Calculated properties

According to DFT (LDA), gamma-MoC (-2% uniaxial strain parallel to [1-100]) has an electronic density of states near the Fermi level (within about 0.2 eV) of 0.207 states/eV per atom, an average Fermi velocity of 5.770 10⁵ m/s, a strain energy per atom of 8.341 meV/atom and an axial stress under uniaxial loading (tensile positive) of -12.93 GPa.
At the PET-OMat-S (machine-learned potential) level, RuIrNi2Al4 (space group #25) shows a frequency of the lowest Γ-point optical mode (negative values denote imaginary frequencies) of 101.4 1/cm.
According to DFT-HSE06, Y3Co2Zn (space group P4/mmm) (remark: doubtful) has an atomic volume of 21.5 Å³/atom.
At the SCAN level, W2IrRh3Al2 (space group #65) (remark: doubtful: it includes the strain energy of another functional's geometry) shows an energy relative to the I4mm ordering of -0.102 meV/atom.
At the DFT-HSE06 level, Li2Ga3AlIn2 (space group #71) (in the Zn2Ga3AlIn2 lattice) shows an electronic density of states near the Fermi level (within about 0.2 eV) of 0.326 states/eV per atom.
According to TPSSh, Mg2Zn3SeSTe3 (space group #20) has a calculated direct gap E_g,dir of 2.399 eV.
According to WC, Fe3Zn (space group Immm) has a magnetization M of 1.63 μB per atom.
According to DFT-PBEsol, Zr2Ti5C3N4 (space group #160) (+1.2% biaxial strain parallel to (0001)) has a calculated energy band gap of 0.00 eV.
At the DFT-r2SCAN level, C10H10FeN4O10 (space group #2) (pressure: 3 GPa) shows an electron effective mass m* of 2.66 m0.
According to DFT-PBEsol, In4AlP3Sb2 (space group Imm2) has a formation energy from the elements of -0.15 eV/atom.
At the rev-vdW-DF2 level, HfSbTe4 (space group C2/m) (C2/m order with 67% unlike pairs) shows an atomic volume of 31.4 Å³/atom.
According to AK13, K2SrCdSb2 (space group #115) (remark: doubtful) has a directionally averaged hole effective mass (harmonic mean) of 0.815 m0.
According to GW (G₀W₀@r²SCAN), LaNaSeSO8 (space group #156) (in the LaAgSeSO8 lattice) has a calculated energy band gap of 7.57 eV.
At the BEEF-vdW level, WReS2Te2 (space group Cm) (at 4 GPa) shows a calculated energy band gap of 0.00 eV.
According to DFT-r2SCAN, CdF2 (space group Pnma) (+1% biaxial strain in the (010) plane) (remark: doubtful) has a directionally averaged hole effective mass (harmonic mean) of 5.438 m0.
At the DFT-r2SCAN level, KBiSTe (space group #160) (ordered R3m structure with 33% unlike-atom pairs) shows an atomic volume of 32.0 Å³/atom.
At the PBEsol+DMFT level, VSe (space group P63/mmc) (+0.8% uniaxial strain along [1-100]) (remark: not the ground state) shows a largest long-lived d-shell local moment in the paramagnetic state of 2.949 μ_B and a maximum instantaneous local moment of a d shell of 3.098 μ_B.
According to DFT-PBEsol, Ta2W3Co4 (space group #164) (in the Ta2W3Mo4 lattice) has a ⟨d_NN⟩ of 2.665 Å and an avg. NN distance at the Co site (8 neighbors) of 2.756 Å.
According to GFN1-xTB (tight binding), Ge3Si4C3 (space group #8) (+1.5% biaxial strain parallel to (100)) has a strain energy per atom of 4.604 meV/atom and an average in-plane stress (tensile positive) of 3.207 GPa.
At the HSE06+D3 level, CO2 phase III (remark: doubtful: two programs disagree under rVV10) shows an atomic volume of 15.2 Å³/atom. Experiment gives CO2 (Pa-3) a volume of 14.82 Å³/atom (150 K, diffraction).
At the DFT-r2SCAN level, NbFe2Ni5 (space group #139) shows a formation energy from the elements of -0.02 eV/atom.
At the DFT-r2SCAN level, MnNiV2O7 (space group #5) (uniaxial ε_[001] = -4.5%, ε_⊥ = 0) (remark: not the ground state) shows a magnetization M of 0.64 μB per atom.
At the DFT-r2SCAN level, Ni2S3 (space group #148) (in the Ni2Se3 lattice) shows an electronic density of states near the Fermi level (within about 0.2 eV) of 0.628 states/eV per atom.
According to DFT-r2SCAN, Mg4Sc5Ni (space group P4/mmm) has an atomic volume of 21.9 Å³/atom.
According to optB88-vdW, NaScSSe (space group #160) has an electron effective mass m* of 0.71 m0.
According to optB88-vdW, C11H20N2O3 (space group #1) (pressure: 4 GPa) has a calculated direct gap E_g,dir of 4.885 eV.
According to DFT (LDA), NbZnNO (space group #129) has an atomic volume of 10.4 Å³/atom.
According to PET-OMAD-S (machine-learned potential), Zn2Sn4Se5Te (space group #156) has a frequency of the lowest Γ-point optical mode (negative values denote imaginary frequencies) of 15.40 1/cm.
According to DFT-PBEsol, RuCoAg2Al6 (space group #156) (remark: without LO-TO splitting) has a maximum zone-center phonon frequency (no LO-TO splitting) of 383 1/cm.
At the DFT-PBEsol level, CrNb2CN2 (space group I4/mmm) shows a formation energy from the elements of -0.75 eV/atom.
According to MACE-MPA-0 (machine-learned potential), TiPt2Al (space group #123) has a frequency of the lowest Γ-point optical mode (negative values denote imaginary frequencies) of 71.54 1/cm.
According to WC, VCrMnGe (space group #216) (-3.6% uniaxial strain parallel to [110]) (remark: doubtful) has an electronic density of states near the Fermi level (within about 0.2 eV) of 0.845 states/eV per atom, an average Fermi velocity of 2.020 10⁵ m/s and an orbital magnetic moment μ_L of the most magnetic species of 0.012 μ_B.